DFT results

At the PBE level, Sn₂PbSeTe₂ in P3m1, No. 156 shows a bulk modulus B of 31 GPa.
At the PBEsol+SOC level, CsMgBi in P4/nmm, No. 129 shows a bulk modulus B of 16 GPa.
According to PET-OMat-S (machine-learned potential), TiV₂NbO₈ in Pm, No. 6 (remark: doubtful: it relaxed to a cell whose proportions differ from the given one's by over 8%) has a bulk modulus B of 99 GPa.
According to PET-OMat-S (machine-learned potential), silver subfluoride (Ag2F) in P-3m1 has a bulk modulus B of 80 GPa.
According to SevenNet-l3i5 (machine-learned potential), SnGe3Si2N8 in Pm has a bulk modulus B of 140 GPa.
According to MEAM (force field), fcc Ir in Fm-3m has a bulk modulus B of 372 GPa. As measured, Ir (Fm-3m) has a bulk modulus of 355 GPa (fcc, 300 K).
At the PBE level, TlPbBr₃ in Pm3̄m, No. 221 shows a bulk modulus B of 19 GPa.
At the PET-MAD-S 1.6 (machine-learned potential) level, W₄BO in I4̄m2, No. 119 shows a bulk modulus B of 296 GPa.
At the PBEsol level, In₂GaAlO₄ in P3̄m1, No. 164 shows a bulk modulus B of 149 GPa.
At the PET-OMAD-S (machine-learned potential) level, fcc Pt shows a bulk modulus B of 264 GPa. In the lab, Pt (Fm-3m) shows a bulk modulus of 274.1 GPa (single crystal, 300 K, inelastic X-ray scattering).
At the r2SCAN level, body-centered cubic Nb shows a bulk modulus B of 177 GPa. As measured, it has a bulk modulus of 170.3 GPa (bcc, polycrystal, 298 K).
At the EAM (force field) level, Fe₂Pd₃Ag₃ in P4mm, No. 99 shows a bulk modulus B of 143 GPa.